Calculations on beryllium selenide (BeSe) (P-3m1, trigonal) with r²SCAN+rVV10 yield an average volume per atom of 18.5 Å³/atom.
Calculations on B5N2SbPAs (Cm, monoclinic) with r²SCAN (remark: doubtful: the cell and its end members may not have kept one structure) yield an enthalpy of mixing ΔH_mix from the Cm end members B5N2P2As and B5N2Sb2As of 15.82 meV per atom.
Calculations on In5AsSb4 (Imm2) with PET-OMAD-S+D3(BJ) (machine-learned potential) yield an E_form of -0.01 eV/atom.
Calculations on AgYMg2 (F-43m, cubic) with SevenNet-l3i5 (machine-learned potential) yield a Hill-averaged shear modulus G_H of 18.65 GPa, a Young's modulus E in the Hill approximation of 49.18 GPa, a stiffness matrix element C11 of 58.44 GPa, a stiffness matrix element C12 of 38.62 GPa, a stiffness matrix element C44 of 28.44 GPa and a Poisson's ratio (Hill) of 0.319.
Calculations on LaRuGeN (P4/nmm) with GGA-PBEsol (remark: without LO-TO splitting) yield a highest optical phonon frequency at Γ of 642 cm⁻¹.
With HSE, we obtain for Zn5Se3STe (Cm) (-1% biaxial strain in the (001) plane) a calculated band gap of 1.96 eV.
Calculations on lanthanum trialuminide (LaAl3) (Pmmn, orthorhombic) with r²SCAN yield a density of states N(E) averaged over approximately E_F ± 0.2 eV of 0.325 states/eV per atom.
With DFT-LDA, we obtain for MgHg2ZnTe4 (P-4m2) an average volume per atom of 31.4 Å³/atom.
Experiment gives ZrB2 (P6/mmm) a shear modulus of 231.7 GPa (single crystal, 300 K, rectangular parallelepiped resonance), a Young's modulus of 526 GPa (single crystal, 300 K, rectangular parallelepiped resonance), a C11 of 568 GPa (hexagonal), a C12 of 56.9 GPa (single crystal, 300 K) and a C13 of 120.5 GPa (single crystal, 300 K). With r²SCAN, we obtain for AlB2-type ZrB2 (P6/mmm) a density of states N(E) averaged over approximately E_F ± 0.4 eV of 0.105 states/eV per atom, a Hill-averaged shear modulus G_H of 239.4 GPa, a Young's modulus E in the Hill approximation of 541.0 GPa, a stiffness matrix element C11 of 580.6 GPa, a stiffness matrix element C12 of 54.01 GPa and a stiffness matrix element C13 of 120.5 GPa.
Calculations on In2CuAgNi2 (P3m1, trigonal) (-3% biaxial strain in the (11-20) plane) with HSEsol (remark: doubtful) yield an energy difference ΔE with respect to the unstrained lattice of 18.18 meV per atom.
With EAM (force field), we obtain for NiAu4Cu (P4/mmm) a Hill-averaged shear modulus G_H of 36.07 GPa, a Young's modulus E in the Hill approximation of 100.2 GPa, a stiffness matrix element C11 of 208.2 GPa, a stiffness matrix element C12 of 112.7 GPa, a stiffness matrix element C13 of 139.3 GPa and a stiffness matrix element C33 of 158.1 GPa.
Calculations on Mg2S3O (P21) with GGA-PBEsol yield a longitudinal acoustic velocity (polycrystalline average) of 6.437 km s⁻¹, a polycrystalline shear wave velocity of 3.411 km s⁻¹ and a Debye temperature derived from elastic moduli of 449.3 K.
In the lab, B (β-B, R-3m) shows a band gap of 1.5 eV. With r²SCAN0, we obtain for α-rhombohedral boron a calculated band gap of 2.78 eV.
Calculations on CdCu2GeSeS3 (P1, triclinic) with GW (G0W0 from r²SCAN) yield a calculated band gap of 0.94 eV.
Calculations on ordered Mg0.5Hg0.5F2 (P4/mmm, tetragonal) with DFT-LDA yield an average electron effective mass of 0.40 m0.
Calculations on SnCoNb (F-43m, cubic) with DFT-LDA (remark: without LO-TO splitting) yield a highest optical phonon frequency at Γ of 265 cm⁻¹.
Calculations on SrAg2Se2 (P-3m1) with DFT-LDA yield a stiffness matrix element C13 of 47.93 GPa, a stiffness matrix element C33 of 93.95 GPa, a stiffness matrix element C44 of 14.68 GPa, a Poisson's ratio (Hill) of 0.365, a longitudinal acoustic velocity (polycrystalline average) of 3.700 km s⁻¹ and a polycrystalline shear wave velocity of 1.705 km s⁻¹.
Calculations on InAcSe2 (R-3m, rhombohedral) with r²SCAN yield a calculated smallest valence-to-conduction band gap at the same k-point of 1.734 eV.
With SevenNet-l3i5 (machine-learned potential), we obtain for Gd2La2ON3 (Pm) an E_form of -1.87 eV/atom.
Experimentally, RbCN (Fm-3m) has a formation enthalpy of -117 kJ/mol (298.15 K). With optB88-vdW, we obtain for RbCN (Pmmn, orthorhombic) an E_form of -0.42 eV/atom.
Calculations on Mo2Ti (Fd-3m, cubic) with GGA-PBEsol yield an average volume per atom of 16.4 Å³/atom.
Calculations on ThCdK2Te3S (Pm, monoclinic) with PET-MAD-S 1.6+D3(BJ) (machine-learned potential) yield a bulk elastic modulus of 23 GPa.
Calculations on Cu3Ir4 (R3, rhombohedral) (at 20 GPa) with HSE yield a calculated band gap of 0.00 eV.
Calculations on Mg2RbCsAs2 (P4mm, tetragonal) with PET-MAD-S 1.6 (machine-learned potential) (remark: without LO-TO splitting) yield a highest optical phonon frequency at Γ of 282 cm⁻¹.
Calculations on CoRhFeSi (F-43m, cubic) with GGA-PBEsol yield a magnetic moment per atom of 1.19 μB/atom.
Calculations on Rh3V (Pm-3m, cubic) (+2.4% uniaxial strain along [001], other dimensions held) with DFT-LDA (remark: without LO-TO splitting) yield a highest optical phonon frequency at Γ of 231 cm⁻¹.
Calculations on Ti4PAsBiSb (P2/m) (+3% biaxial strain in the (001) plane, other dimensions held) with GGA-PBEsol yield a lowest zone-center optical phonon frequency (negative if imaginary) of 57.02 cm⁻¹.
With HISS, we obtain for Sr7CaN4 (R3m) (remark: without LO-TO splitting) a highest optical phonon frequency at Γ of 444 cm⁻¹.
Calculations on SnGe3Si2N8 (R-3m, rhombohedral) with PET-OMat-S (machine-learned potential) yield an average volume per atom of 10.2 Å³/atom.
With evGW0@r²SCAN, we obtain for InCsTe2 (I-4m2, tetragonal) a calculated smallest valence-to-conduction band gap at the same k-point of 2.009 eV.
Calculations on WZr4HfN6 (P3m1, trigonal) with PET-MAD-S 1.6 (machine-learned potential) yield a stiffness matrix element C44 of 139.0 GPa, a Poisson's ratio (Hill) of 0.228, a longitudinal acoustic velocity (polycrystalline average) of 6.766 km s⁻¹, a polycrystalline shear wave velocity of 4.019 km s⁻¹ and a Debye temperature derived from elastic moduli of 586.0 K.
Calculations on In2C3N6 (C2/m, monoclinic) with r²SCAN yield an average volume per atom of 11.6 Å³/atom.